Computed values

## cubic double perovskite Sr2MnWO6
DFT (LDA) results
mean density of states in a window of roughly ±0.2 eV centred on EF: 0.269 states/eV per atom
spin polarization near EF: -98.99 %
max. atomic spin moment ms: 1.230 μB
observed: Sr2MnWO6 (P21/c): ordered moment = 4.54 μB (for Mn, 2.4 K, neutron powder diffraction)